{"formula": "ErTa7O19", "sg": "P-6c2", "xc": "r2SCAN", "electronic permittivity by r2SCAN": 5.05}
{"formula": "ordered ZrGe0.5Si0.5Te", "sg": "P-4m2", "xc": "PBEsol", "volume [Å³ per atom]": 21.0}
{"formula": "ordered W0.5Mo0.5SeS", "sg": "P-6m2", "xc": "r²SCAN+rVV10", "bulk modulus [GPa]": 55}
{"formula": "PbSn(BO3)2", "sg": "R-3", "xc": "HSE06", "calculated band gap [eV]": 4.91}
{"formula": "LaTaO4", "sg": "C2/c", "xc": "evGW0 from r²SCAN", "least direct gap by evGW0 [eV]": 6.77}
{"formula": "Al", "sg": "Pm", "xc": "r2SCAN", "volume [Å³ per atom]": 17.0, "observed": "Al (Fm-3m): volume 16.60 Å³/atom (diffraction)"}
{"formula": "CuFeGe2O6", "sg": "C2/c", "xc": "r²SCAN+U", "density [g/cm³]": 5.24, "energy above competing phases [meV/atom]": 71}
{"formula": "Ca5Ag4Mg5F24", "sg": "P21/c", "xc": "r2SCAN", "density [g/cm³]": 4.23, "energy above competing phases [meV/atom]": 21, "cohesive energy [eV/atom]": 4.77}
{"formula": "CaCu2HfO4", "sg": "Pnnm", "xc": "r2SCAN", "net moment [μB per atom]": 0.00}
{"formula": "Ag2BeSiTe4", "sg": "I-4", "case": "interstitial H", "xc": "r²SCAN, against HSE06's band edges", "defect's donor level, below the conduction-band bottom [eV]": 1.06, "defect's acceptor level, above the valence-band top [eV]": 0.64, "defect's deepest level, from the nearer band edge [eV]": 0.64, "formation energy of interstitial H⁺ at the valence-band top, from H2 gas [eV]": 1.19}
{"formula": "pseudocubic Si3P4", "sg": "P-43m", "xc": "r2SCAN", "calculated band gap [eV]": 0.62}
{"formula": "CoAl3O6", "sg": "R-3c", "xc": "r²SCAN+U", "net moment [μB per atom]": 0.00}
{"formula": "GaTaMo2Te3", "sg": "P21/m", "xc": "HSE06", "calculated least direct gap [eV]": 0.32}
{"formula": "NiGe", "sg": "P63/mmc", "xc": "r2SCAN", "energy of formation [eV per atom]": -0.24}
{"formula": "Ba6Mo5O20(AsO4)", "sg": "P-1", "xc": "r2SCAN", "calculated band gap [eV]": 0.68}
{"formula": "ScAl2Ge2", "sg": "P-3m1", "xc": "r2SCAN", "energy of formation [eV per atom]": -0.38}
{"formula": "Mg3Sc6Hf2Te16", "sg": "P-3m1", "case": "start: r²SCAN", "xc": "G0W0@r²SCAN", "least direct gap by G0W0 from r2SCAN [eV]": 1.59, "excess of the least direct gap over the band gap by G0W0 from r2SCAN [eV]": 0.05}
{"formula": "Th2GeTe", "sg": "R-3m", "xc": "PBEsol", "bulk modulus [GPa]": 87}
{"formula": "Sn2GeN4", "sg": "Fd-3m", "xc": "r²SCAN+rVV10", "volume [Å³ per atom]": 11.9}
{"formula": "NdCoSi", "sg": "P4/nmm", "xc": "r²SCAN+rVV10", "mean surface energy of the equilibrium shape [J/m²]": 1.18, "share of the equilibrium shape on its main form of face [%]": 49, "flatness of the equilibrium shape": 2.27, "elongation of the equilibrium shape": 1, "sphericity of the equilibrium shape": 0.82, "formation energy of a 5 nm particle [eV per atom]": -0.458}
{"formula": "Fe3GaTe2", "sg": "P63/mmc", "xc": "r2SCAN", "energy of formation [eV per atom]": -0.10}
{"formula": "Rb2NbO3", "sg": "C2/m", "xc": "r2SCAN", "density [g/cm³]": 3.85, "cohesive energy [eV/atom]": 4.90}
{"formula": "Sr13LuCu27PdO28", "sg": "P1", "xc": "B3LYP", "volume [Å³ per atom]": 15.7}
{"formula": "MgNi3B2", "sg": "P6222", "case": "(11-20) surface, no spin", "xc": "r2SCAN", "work function [eV]": 4.43}
{"formula": "ZrTa2", "sg": "P63/mmc", "xc": "r2SCAN", "mean surface energy of the equilibrium shape [J/m²]": 2.16, "share of the equilibrium shape on its main form of face [%]": 36, "flatness of the equilibrium shape": 1, "elongation of the equilibrium shape": 1.05, "sphericity of the equilibrium shape": 0.97, "formation energy of a 5 nm particle [eV per atom]": 0.391}
{"formula": "tetragonal AgO", "case": "(101) facet", "xc": "r2SCAN", "remark": "may be polar", "surface energy [J/m²]": 0.98}
{"formula": "ordered MgTe0.2Se0.6S0.2", "sg": "P21", "xc": "DD-r²SCANH with spin-orbit coupling", "excess of the least direct gap over the band gap by DD-r2SCANH [eV]": 0.00}
{"formula": "MgMoN2", "sg": "P-6m2", "xc": "r2SCAN", "energy of formation [eV per atom]": -1.02}
{"formula": "ScHfRe3Al", "sg": "P63mc", "xc": "PBEsol", "shear modulus [GPa]": 88, "Young's modulus [GPa]": 232}
{"formula": "TiO", "sg": "Pm-3m", "xc": "r2SCAN", "density [g/cm³]": 4.76, "cohesive energy [eV/atom]": 6.42, "states at Fermi level [per eV per atom]": 0.569, "observed": "TiO (phase not stated): density 4.95 g/cm³ (298 K), cohesive energy 1238.8 kJ/mol (enthalpy of atomisation at 298.15 K)"}
{"formula": "Bi2SeS2", "sg": "Pnma", "xc": "HSE06", "calculated least direct gap [eV]": 1.63}
{"formula": "Na3BN2", "sg": "P21/c", "xc": "r2SCAN", "density [g/cm³]": 2.19, "energy above competing phases [meV/atom]": -151, "cohesive energy [eV/atom]": 3.81, "observed": "density 2.1 g/cm³ (monoclinic)"}